DFT results

PBEsol-1/2 predicts that SrMg3SiN4 [I41/a] (on the r2SCAN structure) has a theoretical direct band gap of 4.71 eV. PBE0 gives double perovskite Sr2InNbO6 [P2_1/c] a theoretical direct band gap of 6.27 eV. LAK gives RbInS2 [C2/c] a theoretical direct band gap of 2.84 eV. PBE+U gives iron orthosilicate [Pnma] a theoretical direct band gap of 2.58 eV. HSE06 predicts that rhombohedral tetracesium lead hexabromide has a theoretical direct band gap of 4.79 eV. Experiment gives it an optical gap of 3.94 eV (single crystal, 295 K, optical absorption). r2SCANh gives Sn2P2S6 [Pc] a theoretical direct band gap of 2.99 eV. revTPSS gives c-hafnium(IV) nitride a theoretical direct band gap of 1.13 eV. In the lab, Hf3N4 (I-43d) shows a band gap of 1.8 eV (at an unstated temperature, by x-ray absorption and emission). rVV10 predicts that orthorhombic calcium bromide has a theoretical direct band gap of 4.31 eV. optB88-vdW gives barium manganese fluoride [Cmc2_1] a theoretical direct band gap of 2.68 eV. G₀W₀@r2SCAN gives Cs2HgSe2 [Pbam] (r2SCAN+rVV10 optimized structure) a theoretical direct band gap of 3.80 eV. Experiment gives it an optical gap of 3.0 eV (at an unstated temperature, by diffuse reflectance, on a powder). HSE06 predicts that wurtzite-derived zinc silicon nitride has a theoretical direct band gap of 5.18 eV. optB86b-vdW gives Er3Al5O12 garnet (remark: 4f levels left out) a theoretical direct band gap of 4.77 eV.